DFT results

r²SCAN run on InMnVF6 (space group P312), -1.2% uniaxial strain along [11-20] finished: largest spin moment on one atom = 4.609 μB, uniaxial stress, positive in tension = -0.276 GPa
PBEsol run on Mo2Gd2O7 (space group C2/m, #12) finished: largest spin moment on one atom = 6.703 μB; vs measured: Mo2Gd2O7 (pyrochlore, Fd-3m): ordered moment 5.7 μB (for Gd, saturation value, neutron diffraction)
SCAN+rVV10 run on MnSrSb2 (space group P4/nmm, #129), (001) in-plane biaxial strain of +0.75% finished: largest spin moment on one atom = 4.092 μB, energy relative to the unstrained cell = 1.118 meV/atom, mean in-plane stress, positive in tension = 0.748 GPa; vs measured: unstrained MnSrSb2 (orthorhombic Pnma): ordered moment 3.8 μB (for Mn, neutron diffraction)
HSE06 run on CrO (space group P42/mmc) finished: largest spin moment on one atom = 3.416 μB